HSE06 run on O4ScYZn (R3m) finished: calculated electronic band gap = 4.59 eV
r²SCAN+U run on Ca2NiWO6 (P21/c) finished: density = 6.05 g/cc, decomposition energy (negative if stable) = -3 meV atom⁻¹
r2SCAN run on Bi2Li3Sm (P-3m1) (remark: 4f moments left out) finished: magnetic moment = 0.00 μB per atom
AFQMC on cohesion (against r²SCAN) run on KAg2AsO4 (I-42m) finished: change in cohesive energy on going from DFT to auxiliary-field QMC = 0.03 eV atom⁻¹
r2SCAN run on Co3Ta3V (P6/mmm) finished: magnetic moment = 0.00 μB per atom
DD-r²SCANH with spin-orbit coupling run on MoSBr (F-43m) finished: energy by which the lowest direct gap exceeds the band gap with the DD-r2SCANH functional = 0.03 eV
PBE run on Cd6GdPd2 (R-3) finished: density = 9.07 g/cc, decomposition energy (negative if stable) = 138 meV atom⁻¹, cohesive energy = 1.96 eV atom⁻¹, DOS(EF) = 0.50 per eV per atom
PBE+U run on Ni3O4 (Cmmm) finished: V/N = 10.4 Å³ per atom
r2SCAN run on Be3Mn (P4/mmm) finished: density = 3.93 g/cc, decomposition energy (negative if stable) = 72 meV atom⁻¹, cohesive energy = 3.77 eV atom⁻¹, DOS(EF) = 0.33 per eV per atom
PBE run on CsGa7 (R-3m) finished: magnetic moment = 0.00 μB per atom
PBE run on quicksilver (Hg) (I4/mcm) finished: magnetic moment = 0.00 μB per atom
r2SCAN run on Mn2Ni4ScSi2 (I4/mmm) finished: formation energy from the elements = -0.54 eV atom⁻¹
r²SCAN+rVV10 run on dolomite-type barium titanium borate (R-3) finished: compression modulus = 111 GPa
r²SCAN+U fit to orders run on NaNiF3 (Pnma) finished: spin-wave bandwidth (total-energy mapping method) = 40 meV, θCW (fit to energies of magnetic configurations) = -155 K, spin-wave speed c from a spin model fitted to the energies of magnetic orderings = 13.5 km/s, Néel temperature in the mean-field approximation from a fit to the energies of magnetic configurations = 152 K; vs observed: Curie-Weiss temperature -280 K (orthorhombic)
r²SCAN+rVV10 run on Mn3Rb2Te4 (P4_2/mcm) finished: magnetic moment = 0.00 μB per atom
r2SCAN run on Zn3Ta2O8 (C2/c) finished: V/N = 12.2 Å³ per atom; vs observed: volume 12.26 Å³/atom (diffraction)
HSE06+D3 run on Ag5I6Na (P3m1) finished: calculated Eg^dir = 2.73 eV, density = 5.76 g/cc
r2SCAN run on plutonium oxide chloride (PuOCl) (P4/nmm) finished: max. atomic moment = 4.39 μ_B, energetic preference for ferromagnetism over the lowest-lying alternative ordering = 2 meV per magnetic atom
HSE06 run on Ba2OSe (P4/nmm) finished: calculated electronic band gap = 3.03 eV
r²SCAN+rVV10 run on Li2MgSiSe4 (Pmn21) finished: formation energy from the elements = -1.12 eV atom⁻¹
HSE06 run on indium telluride chloride (InTeCl) (P2_1/c) finished: calculated Eg^dir = 2.61 eV, calculated band gap including spin-orbit coupling = 2.39 eV
r2SCAN run on BaFeN2 (Cmce) finished: formation energy from the elements = -0.58 eV atom⁻¹
r²SCAN+rVV10 run on AuCl3Cs (P2_1), spin polarization neglected finished: V/N = 32.4 Å³ per atom; vs observed: AuCl3Cs (Fm-3m): volume 28.61 Å³/atom (diffraction)
r²SCAN+rVV10 run on Cr3F2O4 (P4_2/mnm) finished: magnetic moment = 0.89 μB per atom
r2SCAN run on W3MoO8 (P1) finished: magnetic moment = 0.00 μB per atom
r²SCAN+rVV10 run on ClO4Y3 (R-3m) finished: compression modulus = 75 GPa
r²SCAN+rVV10 run on tetragonal lithium yttrium tetrafluoride finished: V/N = 11.8 Å³ per atom; vs observed: volume 11.93 Å³/atom (diffraction)
r²SCAN+U+rVV10 run on Br6MnMo (P312) finished: formation energy from the elements = -0.89 eV atom⁻¹
r2SCAN run on Fe4IrP (P-3m1) finished: max. atomic moment = 2.94 μ_B, μ_0M_s = 1.78 T, spin polarization ratio at the Fermi energy (absolute value) = 5 %, energetic preference for ferromagnetism over the lowest-lying alternative ordering = 79.2 meV per magnetic atom
r2SCAN run on Cs2F6IrNa (Fm-3m) finished: density = 5.90 g/cc, decomposition energy (negative if stable) = -16 meV atom⁻¹, cohesive energy = 4.03 eV atom⁻¹
DD-r²SCANH with spin-orbit coupling run on cubic lanthanum aluminium oxide finished: energy by which the lowest direct gap exceeds the band gap with the DD-r2SCANH functional = 0.12 eV
r²SCAN+rVV10 run on BaBe3La2Si3 (P-6m2) finished: V/N = 21.5 Å³ per atom